CoNiSi3Ti (R3m), ε_biax = +1% in the (0001) plane
functional: PET-OMat-S (machine-learned potential)
volume: 13.9 Å^3/atom

ordered Cd0.75Hg0.25S0.25Te0.75 (Pm), ε_biax = +1% in the (100) plane
functional: revPBE+D3(BJ)
calculated band-gap energy: 0.00 eV

BaSrMgReO6 (F-43m), +1.5% uniaxial strain along [001]
functional: GGA-PBE
average DOS within approximately ±0.2 eV of the Fermi level: 0.392 states/eV per atom
spin polarization around the Fermi energy: 78.96 %
highest spin moment of any atom: 0.729 μB
energy relative to the unstrained structure: 1.256 meV per atom
uniaxial stress (tension positive): 2.172 GPa

4H-CSi (P63mc)
functional: GW (G₀W₀@PBE)
calculated band-gap energy: 3.12 eV
experiment: band gap 3.26 eV (4H, 300 K)

O4Sn3Sr (Cm)
functional: rev-vdW-DF2
mass density: 5.904 g/cm^3
avg. NN distance r_NN: 2.178 Å
cell parameter a: 5.116 Å
b: 4.800 Å
lattice parameter c: 11.64 Å
lattice angle β of the conventional cell: 92.67 deg

HfSi (Cmmm)
functional: GGA-PBE
volume: 17.7 Å^3/atom
experiment: HfSi (Pnma): volume 16.97 Å³/atom (diffraction)

AuGaLi2 (F-43m), pressurized to 5 GPa
functional: GGA-PBE
lowest zone-center optical phonon frequency (negative if imaginary): 148.2 1/cm

Ca2O6SnZr (Pmm2)
functional: SevenNet-l3i5 (machine-learned potential)
ΔH_f: -2.61 eV atom⁻¹

BiCu2In2 (P3m1)
functional: GGA-PBE
calculated band-gap energy: 0.00 eV

O4ScTa (P-4m2)
functional: RPBE
remark: doubtful: it includes the strain energy of another functional's geometry
ΔH_f: -2.78 eV atom⁻¹

MnPbO4 (Cmmm)
functional: PBE+U
volume: 12.2 Å^3/atom

AlBNSb (P-6m2)
functional: PBE+D3
isotropic shear modulus μ (Hill approximation): 30.69 GPa
E_VRH: 79.31 GPa
C11: 287.9 GPa
C12: 128.0 GPa
C13: 6.44 GPa
C33: 31.00 GPa

ordered Cd0.5Zn0.5O (R3m)
functional: MACE-MPA-0+D3(BJ) (machine-learned potential)
ΔH_f: -1.31 eV atom⁻¹

Cd3Ni3Te4 (Pm)
functional: r2SCAN+rVV10
calculated band-gap energy: 0.00 eV

ordered Ga0.5Al0.5N (R-3m), same cell size and shape as ScAlN2
functional: GGA-PBEsol
calculated minimum direct band gap: 1.756 eV

La3Sc2N5 (C2/m), +0.5% biaxial strain in the (001) plane
functional: GGA-PBEsol
energy relative to the unstrained structure: 0.616 meV per atom
avg. in-plane stress (+ = tension): 1.406 GPa

Ge2NiPtZr2 (P-4m2)
functional: r2SCAN+rVV10
remark: doubtful: it includes the strain energy of another functional's geometry
ΔH_f: -0.98 eV atom⁻¹

calcite-type BO3Sc, pressurized to 3 GPa
functional: GGA-PBE
cell parameter a: 4.782 Å
lattice parameter c: 15.31 Å
mass density: 3.410 g/cm^3
avg. NN distance r_NN: 1.534 Å
shortest O–neighbor distance in the first coordination shell: 1.385 Å
maximum first-shell O–neighbour separation r_max: 1.385 Å
experiment: BO3Sc (R-3c) at ambient pressure: a = 4.748, c = 15.262 Å (diffraction); BO3Sc (calcite type, R-3c) at ambient pressure: density 3.45 g/cm³

GaInN2 (P4/mmm)
functional: DFT-LDA
remark: doubtful
average DOS within approximately ±0.2 eV of the Fermi level: 0.142 states/eV per atom

LiF (Fm-3m)
functional: HSE06@PBE
calculated band-gap energy: 11.63 eV
experiment: band gap 13.6 eV (direct)

Br6K2Pb (P4/mnc)
functional: PET-MAD-S 1.6 (machine-learned potential)
ΔH_f: -1.35 eV atom⁻¹

ordered Sn0.5Ge0.25Si0.25O2 (I-4)
functional: GGA-PBEsol
average electron effective mass: 0.18 m0

CrF5LiNa (P-1)
functional: PBE+U
volume: 12.7 Å^3/atom

ordered GaTe0.5Se0.5 (P3m1), pressurized to 6 GPa
functional: PBE+D3(BJ)
volume: 23.8 Å^3/atom